Calculated properties

With hybrid DFT (HSE06), we obtain for SnSb2S2Te2 in R3m a calculated minimum direct band gap of 0.190 eV.

Calculations on AgSb2 in P-3m1 with PBEsol+D3 (remark: doubtful) yield a mean Fermi speed of 9.206 10⁵ m/s.

Calculations on B2 NiMn in Pm-3m with DFT (LDA) yield a mean atomic volume of 11.3 Å3/atom. When it is measured, the volume is 13.23 Å³/atom (diffraction).

Calculations on W2TaMo3 in P2/m with EAM (force field) (remark: without LO-TO splitting) yield a highest optical phonon frequency at Γ of 256 1/cm.

Calculations on BeGeN2 in I-42d (+0.8% biaxial strain in the (100) plane) with DFT (LDA) yield a strain energy per atom of 1.215 meV atom⁻¹ and an average in-plane stress (tensile positive) of 2.764 GPa.

With PET-MAD-S 1.6 (machine-learned potential), we obtain for Li2Hg2TeSe in C2/m a ΔEf of -0.70 eV atom⁻¹.

With rSCAN, we obtain for BaAsH in P2_1/m a ΔEf of -0.90 eV atom⁻¹.

With SOGGA, we obtain for LuRuIrGa2 in I-4m2 (in the unit cell of LaRuIrGa2) a D(E) averaged from about 0.2 eV below to about 0.2 eV above EF of 0.401 states/eV per atom.

With rigid-ion Morse (force field), we obtain for CaZrO3 in Pm-3m (in the unit cell of CaGeO3) (remark: without LO-TO splitting) a highest optical phonon frequency at Γ of 1651 1/cm.

With DFT (PBEsol), we obtain for Ba2CaSe3 in P-3m1 (remark: without LO-TO splitting) a highest optical phonon frequency at Γ of 213 1/cm.

With hybrid DFT (HSE06), we obtain for Sr4SnSe5 in R-3m (remark: without LO-TO splitting) a highest optical phonon frequency at Γ of 196 1/cm.

Calculations on KGaO2 in P6_3/mmc with DFT (PBEsol) (remark: doubtful) yield a hole effective mass mh* harmonically averaged over directions of 1.525 m_0.

Calculations on TiNiCuAl in F-43m (external pressure of 12 GPa) with DFT (PBEsol) (remark: without LO-TO splitting) yield a highest optical phonon frequency at Γ of 348 1/cm.

With DFT (PBEsol), we obtain for NaLuBi2O6 in R3 a mean atomic volume of 14.6 Å3/atom.

With DFT (r2SCAN), we obtain for BaSr2CaTa2O9 in P-3m1 a mean atomic volume of 14.2 Å3/atom.

With PET-MAD-S 1.6 (machine-learned potential), we obtain for MgCd2ZnTe4 in I-4 a Voigt–Reuss–Hill shear modulus of 15.72 GPa, a Young's modulus (Voigt–Reuss–Hill average) of 41.67 GPa, a stiffness matrix element C11 of 52.62 GPa, a stiffness matrix element C12 of 33.30 GPa, a stiffness matrix element C13 of 33.37 GPa and a stiffness matrix element C33 of 52.76 GPa.

With DFT (PBEsol), we obtain for Ba3VSe5 in I4/mcm a bulk modulus B of 38 GPa.

Calculations on CdLa2VO6 in R-3 with hybrid DFT (HSE06) yield a max. atomic spin moment ms of 0.837 μ_B.

Calculations on CuSc3As2Te2 in P-4m2 with SevenNet-l3i5 (machine-learned potential) yield a bulk modulus B of 43 GPa.

Calculations on TaPd in P4/nmm (-1.5% biaxial strain in the (001) plane) with hybrid DFT (HSE06) yield a mean atomic volume of 16.2 Å3/atom.

With SevenNet-l3i5 (machine-learned potential), we obtain for TiRh7 in Fm-3m a Voigt–Reuss–Hill shear modulus of 87.84 GPa, a Young's modulus (Voigt–Reuss–Hill average) of 236.0 GPa, a stiffness matrix element C11 of 315.6 GPa, a stiffness matrix element C12 of 218.7 GPa, a stiffness matrix element C44 of 130.7 GPa and a VRH Poisson's ratio of 0.343.

Calculations on TiAlAg2 in Cmcm with PBEsol+SOC (remark: doubtful: it includes the strain energy of another functional's geometry) yield a formation energy referenced to the P63/mmc phases of TiAg3 and TiAl3 of -66.06 meV atom⁻¹.

Calculations on Pd2PtAu in P4/mmm with hybrid DFT (HSE06) yield a calculated band gap of 0.00 eV.

With AM05, we obtain for CdZn3Se4 in Amm2 a mean atomic volume of 25.3 Å3/atom.